First-principles data

InS (R3m) by DFT-LDA -> V/N 25.0 Å³/atom [experiment: InS (Pnnm): volume = 23.29 Å³/atom (diffraction)]
B2 AgMg, +1.5% biaxial strain in the (001) plane by PET-OMAD-S (machine-learned potential) -> V/N 17.8 Å³/atom [experiment: unstrained AgMg (Pm-3m): volume = 16.85 Å³/atom (diffraction)]
Cd<sub>2</sub>ZnSe<sub>2</sub>Te (#156) by DFT (PBEsol) -> V/N 27.9 Å³/atom
IrSn2 (Fm-3m) by PET-OMat-S (machine-learned potential) -> V/N 22.2 Å³/atom [experiment: volume = 21.22 Å³/atom (diffraction)]
Fe (I4/mmm), -1.2% uniaxial strain along [001] by MACE-MPA-0 (machine-learned potential) -> V/N 10.3 Å³/atom [experiment: unstrained Fe (Im-3m): volume = 11.76 Å³/atom (298 K, diffraction)]
CsLiTa2O6 (R3m) by SevenNet-l3i5 (machine-learned potential) -> V/N 13.7 Å³/atom
Sn<sub>3</sub>Si<sub>5</sub> (#8), at 8 GPa by DFT-LDA -> V/N 22.1 Å³/atom
delta′-Ti<sub>2</sub>N (#141), +1.5% biaxial strain in the (001) plane by DFT (PBE) -> V/N 13.0 Å³/atom [experiment: unstrained Ti2N (I41/amd): volume = 12.58 Å³/atom (diffraction)]
CuNi (#187) by WC -> V/N 10.8 Å³/atom
2H-WTe<sub>2</sub> by rev-vdW-DF2 -> V/N 25.5 Å³/atom
Cd3SSeTe (P1), Cm order with 71% unlike pairs by Stillinger-Weber (force field) -> V/N 28.6 Å³/atom
Ni<sub>3</sub>La<sub>7</sub> (#186), +2% biaxial strain in the (10-10) plane by MACE-MPA-0 (machine-learned potential) -> V/N 29.2 Å³/atom [experiment: unstrained Ni3La7 (P63mc): volume = 28.83 Å³/atom (diffraction)]
Ir<sub>2</sub>TiHfSi<sub>4</sub> (#6), -1% uniaxial strain along [010] by PET-MAD-S 1.6 (machine-learned potential) -> V/N 14.8 Å³/atom
GeBi<sub>2</sub>SeTe<sub>3</sub> (#160) by rev-vdW-DF2 -> V/N 31.2 Å³/atom
Ni<sub>6</sub>Pt<sub>5</sub>Mn (#123), +2% biaxial strain in the (001) plane by DFT (PBEsol) -> V/N 12.7 Å³/atom
Pt<sub>3</sub>V (#221) by DFT (PBE) -> V/N 15.0 Å³/atom [experiment: volume = 14.49 Å³/atom (diffraction)]
Zr<sub>2</sub>Ag (#227) by MACE-MPA-0 (machine-learned potential) -> V/N 21.5 Å³/atom [experiment: Zr2Ag (I4/mmm): volume = 21.08 Å³/atom (diffraction)]
WZn<sub>6</sub>TeN<sub>8</sub> (#6), -2.4% uniaxial strain along [001] by DFT (PBEsol) -> V/N 12.2 Å³/atom
hexagonal-diamond Ge (P63/mmc), started as lonsdaleite by DFT (PBE) -> V/N 24.1 Å³/atom [experiment: Ge (Fd-3m): volume = 22.63 Å³/atom (298 K, diffraction)]
CoAgO<sub>2</sub> (#166) by PET-OMat-S+D3(BJ) (machine-learned potential) -> V/N 10.9 Å³/atom
PdKCsBr<sub>4</sub> (#47) by PET-OMat-S (machine-learned potential) -> V/N 40.6 Å³/atom
Mg<sub>3</sub>P (#221) by DFT (r2SCAN) -> V/N 18.6 Å³/atom
SnCdO<sub>3</sub> (#12), +1% biaxial strain in the (010) plane by SevenNet-l3i5 (machine-learned potential) -> V/N 14.7 Å³/atom
sinoite (Si<sub>2</sub>N<sub>2</sub>O), -1% biaxial strain in the (001) plane by DFT (PBE) -> V/N 11.9 Å³/atom [experiment: unstrained Si2N2O (Cmc21): volume = 11.70 Å³/atom (diffraction)]